Computed values

| compound | space group | system | functional | volume [Å³/atom] | measured |
|---|---|---|---|---|---|
| In3BP4 | Imm2 | - | GFN1-xTB (tight binding) | 23.8 | - |
| Cr2Se2Te2Ti | Cm | uniaxially strained by -0.5% along [100] | PET-OMat-S (machine-learned potential) | 22.3 | - |
| cubic NZr | - | - | CHGNet 0.3.0 (machine-learned potential) | 12.3 | volume 11.99 Å³/atom (diffraction) |
| Ni2AgAl4 | R3m | - | MACE-MPA-0 (machine-learned potential) | 14.5 | - |